Simulation summary

GGA-PBE run on orthorhombic WNb3O8 (Pmmm, No. 47) finished: DOS within ~0.4 eV of EF = 0.474 states/eV per atom
GGA-PBEsol run on trigonal GaAlNAs (P3m1, No. 156) finished: cell volume per atom = 16 Å3/atom
r²SCAN run on HfZrN (Pmn21), neutral Zr vacancy, 24-atom cell finished: DOS within ~0.4 eV of EF = 0.511 states/eV per atom
GGA-PBE run on Na2S (Pnma), (001) surface, 4.2 Å film (remark: doubtful: it includes the strain energy of another functional's geometry) finished: E_surf = 0.3 J/m²
PBE+D3(BJ) run on monoclinic BiTaS2Se2 (Cm, No. 8), sheet, 2 layers finished: mean NN distance = 2.548 angstrom, height difference Δz between the highest and lowest atoms = 9.694 angstrom, average layer spacing d_avg = 6.103 angstrom
r²SCAN run on rhombohedral V3BiSb (R-3m, No. 166) finished: cell volume per atom = 18 Å3/atom
GGA-PBE run on triclinic Li2CuMoWO8 (P1, No. 1) finished: computed largest eigenvalue gap in the neighborhood of the Fermi level = 1.396 eV, computed energy gap between occupied and unoccupied states = 0.554 eV
r²SCAN run on diamond (carbon), (111) surface plane, 16.5 Å film, hydrogen-capped finished: E_vac − E_CBM = 0.4 eV
r²SCAN run on TiPtSi (F-43m), Mn substituting for Ti, 25% Mn finished: computed energy gap between occupied and unoccupied states = 0.000 eV
RPBE run on ordered Ti0.5Zr0.5, (100) film, about 8 Å thick ({11-20} on the underlying hexagonal axes), with V for the outermost Ti finished: DOS within ~0.2 eV of EF = 1.175 states/eV per atom, DOS spin polarization near EF = -0.77 %, highest spin moment of any atom = 1.838 μB
SevenNet-l3i5 (machine-learned potential) run on GeS, sheet finished: frequency of the highest optical mode at Γ in the computed cell = 267.5 cm^-1
RPBE run on niobium hemicarbide (Nb2C), (10-10) film, about 8 Å thick finished: DOS within ~0.2 eV of EF = 0.858 states/eV per atom
TPSS run on orthorhombic Co2NiRuSi8 (Fmmm, No. 69) finished: DOS within ~0.4 eV of EF = 0.344 states/eV per atom
AM05 run on diamond cubic elemental silicon, (111) surface plane, 12.6 Å film, hydrogen-capped (remark: doubtful: it includes the strain energy of another functional's geometry) finished: surface formation energy with respect to the bulk and H2 molecules = 0.133 J/m²
GGA-PBE run on ordered GeSe0.75S0.25, Sb substituting for S (Sb_S) in a sheet, 1 in 4 (remark: doubtful) finished: net spin magnetisation per cell = 0.500 μB, highest spin moment of any atom = 0.051 μB
GGA-PBE run on YScTa2O8 (P2) (remark: doubtful) finished: directionally averaged hole effective mass (harmonic mean) = 2.649 mₑ
PBE0@PBE run on rhombohedral WSTe (R3m, No. 160) finished: computed direct gap Eg,dir = 2.605 eV
SevenNet-l3i5 (machine-learned potential) run on rhombohedral Zn4S2SeTe (R3m, No. 160), neutral vacant Se site (Va_Se), 32-atom cell, from the pure elements finished: formation energy = 3.4 eV
GGA-PBE run on orthorhombic ordered Ge0.5Si0.5O2 (Cmmm, No. 65), neutral Ge-on-Si antisite (Ge_Si), 24-atom cell finished: computed largest eigenvalue gap in the neighborhood of the Fermi level = 2.996 eV, computed energy gap between occupied and unoccupied states = 2.996 eV
PET-MAD-S 1.6 (machine-learned potential) run on Al2BAs3 (P3m1) finished: cell volume per atom = 20 Å3/atom
r²SCAN run on tetragonal Mo5As4 (I4/m, No. 87), neutral vacant Mo site (Va_Mo) (12-fold site), 27-atom cell finished: average nearest-neighbor outward relaxation at the defect site = -0.023 angstrom, displacement d_max of the most displaced host atom = 0.127 angstrom
GGA-PBE run on triclinic HfGeSi4N8 (P1, No. 1) (remark: doubtful: it includes the strain energy of another functional's geometry) finished: ΔE_mix vs. Cc GeSi2N4 and Cc HfSi2N4 = 60.39 meV/atom
GGA-PBE run on orthorhombic LaAg2 (Imma, No. 74) finished: computed electronic band gap = 0.0 eV
GGA-PBE run on galena (lead monosulfide), (110) surface plane, 4.2 Å film finished: E_vac − E_CBM = 2.9 eV; vs observed: PbS (Fm-3m): electron affinity 4.6 eV (300 K)
HSE06@PBE run on Ga2SeS (P3m1), sheet, 1 layer (remark: doubtful) finished: E_vac − E_CBM = 3.5 eV
LDA run on alpha-germanium(II) selenide, sheet, 2 layers finished: E_vac − E_CBM = 3.9 eV; vs observed: GeSe (Pnma): electron affinity 4.27 eV (ionisation energy less the band gap)
r²SCAN run on CsCl-type AlIr (remark: doubtful) finished: DOS within ~0.4 eV of EF = 0.234 states/eV per atom
GGA-PBEsol run on monoclinic niobium diantimonide (NbSb2) (C2/m, No. 12), (010) surface plane, 3.6 Å film finished: WF = 4.6 eV
GGA-PBE run on CsRbMnHgF6 (F-43m) finished: cell volume per atom = 22 Å3/atom
PBE+D3(BJ) run on trigonal zirconium(IV) molybdate (ZrMo2O8) (P-3m1, No. 164), sheet, 2 layers finished: E_vac − E_VBM = 8.8 eV
GGA-PBE run on Janus PtSSe (P3m1, No. 156), sheet, 1 layer (remark: doubtful) finished: E_vac − E_VBM = 6.3 eV
PBE+D3(BJ) run on cubic ordered Mg0.25Zn0.75Te (P-43m, No. 215), Ga substituting for Zn (Ga_Zn), 8.33% Ga (remark: doubtful) finished: net spin magnetisation per cell = 0.490 μB, highest spin moment of any atom = 0.119 μB